DFT results

r²SCAN+D3(BJ)-ATM run on ordered Mg1.5Zn0.5GaPN4 (space group P1) finished: mean electronic dielectric constant ε∞ = 4.517, polarization-averaged long-wavelength refractive index = 2.125
PBEsol run on RaSr3S4 (space group Cmmm) finished: mean electronic dielectric constant ε∞ = 4.895, polarization-averaged long-wavelength refractive index = 2.212
PBEsol run on Sc2VAsO8 (space group I-4m2) finished: mean electronic dielectric constant ε∞ = 4.657, polarization-averaged long-wavelength refractive index = 2.158, birefringence (ne − no) = 0.211
PBEsol run on Na2NiSe2 (space group Cmc21) (remark: doubtful) finished: mean electronic dielectric constant ε∞ = 9.663, polarization-averaged long-wavelength refractive index = 3.108
PBEsol run on CsRbAuP (space group Ama2) (remark: doubtful) finished: mean electronic dielectric constant ε∞ = 7.148, polarization-averaged long-wavelength refractive index = 2.674
PBEsol run on CaB2SiO6 (space group R-3) finished: mean electronic dielectric constant ε∞ = 3.178, polarization-averaged long-wavelength refractive index = 1.783
r2SCAN run on willemite (zinc silicate) finished: mean electronic dielectric constant ε∞ = 2.972, polarization-averaged long-wavelength refractive index = 1.724, birefringence (ne − no) = 0.030; vs measured: refractive index = 1.691 (willemite, at 589 nm), size of the birefringence = 0.03 (willemite, at 589 nm)
r²SCAN+D3(BJ)-ATM run on Sr2PoS (space group P4/mmm) finished: mean electronic dielectric constant ε∞ = 5.216, polarization-averaged long-wavelength refractive index = 2.284, birefringence (ne − no) = -0.039
PBEsol run on ordered Cd0.8Zn0.2S (space group Imm2) (remark: doubtful) finished: mean electronic dielectric constant ε∞ = 6.386, polarization-averaged long-wavelength refractive index = 2.527
PBEsol run on Li4SnO4 (space group Cmcm) finished: mean electronic dielectric constant ε∞ = 3.358, polarization-averaged long-wavelength refractive index = 1.833
r2SCAN run on Zn12Si5GeO24 (space group P1) finished: mean electronic dielectric constant ε∞ = 3.022, polarization-averaged long-wavelength refractive index = 1.738
SG4 run on Rb2Au2SeTe (space group Amm2) finished: mean electronic dielectric constant ε∞ = 4.713, polarization-averaged long-wavelength refractive index = 2.171
PBEsol run on LaScV2O8 (space group I-4m2) finished: mean electronic dielectric constant ε∞ = 4.726, polarization-averaged long-wavelength refractive index = 2.174, birefringence (ne − no) = 0.236
PBEsol run on α-LiAlO2 (space group R-3m) finished: mean electronic dielectric constant ε∞ = 3.113, polarization-averaged long-wavelength refractive index = 1.764, birefringence (ne − no) = -0.053; vs measured: LiAlO2 (phase not stated): refractive index = 1.6223 (at 589 nm, middle principal value)
PBEsol run on zinc-blende ZnS (space group F-43m) finished: mean electronic dielectric constant ε∞ = 6.064, polarization-averaged long-wavelength refractive index = 2.463, birefringence (ne − no) = 0.000; vs measured: electronic permittivity = 5 (zincblende), refractive index = 2.37 (at 589 nm); ZnS (wurtzite, P63mc): size of the birefringence = 0.004 (single crystal, at 1400 nm)
GAM run on ordered Sc0.5In0.5N (space group Pmc21) finished: mean electronic dielectric constant ε∞ = 6.535, polarization-averaged long-wavelength refractive index = 2.556